Computed values

According to r²SCAN+rVV10, In₃GaTe₄ (I4̄2m, #121) has a formation energy from the elements of -0.36 eV per atom.
At the PBEsol level, Ca₂InTaO₆ (P2₁/c, #14) shows a formation energy from the elements of -2.78 eV per atom.
According to r2SCAN, Sc₃SbSe₂ (C2/c, #15) has a formation energy from the elements of -1.56 eV per atom.
According to r²SCAN+rVV10, Ag₂HgSe₂ (P2₁/c, #14) has a formation energy from the elements of -0.17 eV per atom.
At the r²SCAN+rVV10 level, AgIn₅Te₈ (P4̄2m, #111) shows a formation energy from the elements of -0.40 eV per atom. As measured, it has a formation enthalpy of -507 kJ/mol (at 298 K, by electromotive force measurements).
According to r2SCAN, Y2InGe2 (P4/mbm) has a formation energy from the elements of -0.81 eV per atom.
At the r²SCAN0 level, pyrite-type MgTe₂ shows a formation energy from the elements of -0.80 eV per atom.
According to r2SCAN, Ni₂InO₄ (Fd3̄m, #227) has a formation energy from the elements of -1.33 eV per atom.